Compound & Symmetry & System & Method & Remark & Computed smallest direct gap [eV] & experiment \\
\hline
gamma-gallium selenide & - & +1.6% axial strain along [112̄0] at fixed cross-section & r2SCAN & - & 1.337 & unstrained GaSe (R3m): band gap = 2.1 eV (Photoluminescence) \\
Cs₃KLi₂P₂ & Pm, monoclinic & shear strain of +3.38% between the [001] and [010] directions & BEEF-vdW & - & 0.987 & - \\
aluminum thiophosphate & I222, orthorhombic & - & LDA & - & 2.475 & - \\
B₂PSb & R3m, rhombohedral & - & HISS+SOC & - & 2.101 & - \\
HfZrSe3Te & P3m1 & +2% biaxial strain in the (0001) plane & r²SCAN+rVV10 & doubtful: the gap is so narrow that the bands may be crossed or inverted & 0.477 & - \\
K₂HfCl₂I₄ & C2/m, monoclinic & - & HSE06 & - & 3.025 & - \\
Cd₂GeSiP₄ & I4̄, tetragonal & - & WC & - & 1.327 & - \\
SrCaMgTe₃ & C2/c, monoclinic & - & LDA & - & 1.832 & - \\
LaBiO₄ & C2/c, monoclinic & - & HSE06 & - & 2.468 & - \\
TlTeS & P1, triclinic & - & DD-r²SCANH & - & 1.619 & - \\
Sc₃GaN₄ & I4/mmm, tetragonal & external pressure of 5 GPa & TASK & - & 1.423 & - \\
LiZnPO4 & I-4 & +1% uniaxial strain along [100], other dimensions held & DD-r²SCANH & - & 9.557 & - \\
lead(II) oxide & Fm3̄m, cubic & - & HSE06 & - & 0.172 & PbO (P4/nmm): smallest direct gap = 2.84 eV (300 K, optical absorption) \\
tetragonal rutile tin dioxide & - & +1.2% [100] uniaxial strain & DSH & - & 4.072 & unstrained SnO2 (rutile, P42/mnm): band gap = 3.7 eV \\
In₂GaAl₂Sb₅ & R3m, rhombohedral & external pressure of 2 GPa & r2SCAN & - & 0.322 & - \\
nitrogen & C222₁, orthorhombic & external pressure of 3 GPa & DD-RSH-CAM & - & 14.19 & N2 (Pa-3): optical gap = 8.5 eV (film, 6 K, VUV absorption) \\
silver dithionate & P2₁/m, monoclinic & - & HSEsol & doubtful: this method may have relaxed the cell to another structure than the given one & 3.422 & - \\
kesterite CZTSe & I4̄, tetragonal & shear strain of +1.5% between the [110] and [001] directions & r²SCAN+D3(BJ) & doubtful: the gap is so narrow that the bands may be crossed or inverted & 0.107 & unstrained Cu2ZnSnSe4 (kesterite, I-4): band gap = 1.0 eV (approximate value) \\
hexagonal La2O3 & P-3m1 & -3% uniaxial strain along [11-20] & r2SCAN & - & 4.353 & La2O3 (C-form, Ia-3): optical gap = 5.6 eV (film, onset of strong absorption, UV absorption edge) \\
BaSb & P6̄m2, hexagonal & - & HSE06 & - & 1.339 & - \\
K₂Be₂PAs & P6̄m2, hexagonal & - & HSE06 & - & 1.729 & - \\
GaAlSb₂ & R3m, rhombohedral & external pressure of 1 GPa & r2SCAN & - & 0.718 & - \\
MgHfN2 & I41/amd & - & LDA & - & 0.593 & - \\
Ga₅In₃N₈ & P3m1, trigonal & - & evGW0@PBEsol & - & 1.145 & - \\